{"compound": "TlGaSSe", "space_group": "P3m1", "system": "+1.5% uniaxial strain along [1-100]", "method": "HSE06+D3", "mean atomic volume [A^3/atom]": 26}
{"compound": "HfS2Se2W", "space_group": "Cm", "method": "r2SCAN+rVV10", "mean atomic volume [A^3/atom]": 21}
{"compound": "NbPt5Zn2", "space_group": "I4/mmm", "method": "PBEsol", "mean atomic volume [A^3/atom]": 15}
{"compound": "Mo8Ni", "space_group": "I4/mmm", "method": "HSE06", "mean atomic volume [A^3/atom]": 15}
{"compound": "ClF3Ta", "space_group": "Pm-3m", "method": "PET-OMat-S (machine-learned potential)", "mean atomic volume [A^3/atom]": 14}
{"compound": "CeCoSi", "space_group": "P4/nmm", "system": "+0.75% uniaxial strain parallel to [001]", "method": "CHGNet 0.3.0 (machine-learned potential)", "mean atomic volume [A^3/atom]": 18}
{"compound": "AsP2Se6Tl", "space_group": "P21", "method": "PBEsol", "mean atomic volume [A^3/atom]": 26}
{"compound": "Pd3S", "space_group": "Cmcm", "system": "+1.5% uniaxial strain parallel to [100]", "method": "HISS", "mean atomic volume [A^3/atom]": 16}
{"compound": "Ge2Mg5OSr", "space_group": "Cm", "method": "PBEsol", "mean atomic volume [A^3/atom]": 20}
{"compound": "Sr3Ru2S7", "space_group": "I4/mmm", "method": "r²SCAN", "mean atomic volume [A^3/atom]": 22}
{"compound": "C4H12Cl2PtS2", "space_group": "P21/c", "method": "PET-MAD-S 1.6+D3(BJ) (machine-learned potential)", "mean atomic volume [A^3/atom]": 11}
{"compound": "Au3Cu7", "space_group": "C2/m", "system": "+2.4% uniaxial strain along [100]", "method": "r²SCAN", "mean atomic volume [A^3/atom]": 13}
{"compound": "Fe2Si", "space_group": "P-3m1", "system": "+1.6% uniaxial strain along [0001]", "method": "LDA", "mean atomic volume [A^3/atom]": 10}
{"compound": "ScPt5Sb", "space_group": "P4/mmm", "system": "at 1.5 GPa", "method": "r2SCAN+D3(BJ)", "mean atomic volume [A^3/atom]": 17}
{"compound": "Co2Ta3V", "space_group": "Fmm2", "system": "+1% uniaxial strain parallel to [001]", "method": "PBEsol", "mean atomic volume [A^3/atom]": 14}
{"compound": "As2Be", "space_group": "C2/c", "system": "at p = 12 GPa", "method": "PET-OMAD-S (machine-learned potential)", "mean atomic volume [A^3/atom]": 16}
{"compound": "InNiPt6", "space_group": "P4/mmm", "system": "(100) biaxial strain, ε = -1%", "method": "PBEsol", "mean atomic volume [A^3/atom]": 15}
{"compound": "Ag2MgSiSeTe3", "space_group": "Cm", "method": "PET-MAD-S 1.6+D3(BJ) (machine-learned potential)", "mean atomic volume [A^3/atom]": 29}
{"compound": "Ga8S3Se4Te", "space_group": "P3m1", "system": "(0001) biaxial strain, ε = -1.6%", "method": "rev-vdW-DF2", "mean atomic volume [A^3/atom]": 24}
{"compound": "lanthanum disilicate (La2Si2O7)", "space_group": "C2/m", "method": "PBEsol", "mean atomic volume [A^3/atom]": 15, "measured": "La2Si2O7 (P-1): volume = 13.17 Å³/atom (diffraction)"}
{"compound": "SeTe2Zn3", "space_group": "I-4m2", "method": "Stillinger-Weber (force field)", "mean atomic volume [A^3/atom]": 26}
{"compound": "CsBiSSe", "space_group": "R3m", "system": "+0.8% biaxial strain in the (0001) plane", "method": "r²SCAN", "mean atomic volume [A^3/atom]": 33}
{"compound": "LaP2Sc", "space_group": "R-3m", "method": "OFR2", "mean atomic volume [A^3/atom]": 23}
{"compound": "AgAl2Cu2Ni3", "space_group": "R3m", "method": "r²SCAN", "mean atomic volume [A^3/atom]": 12}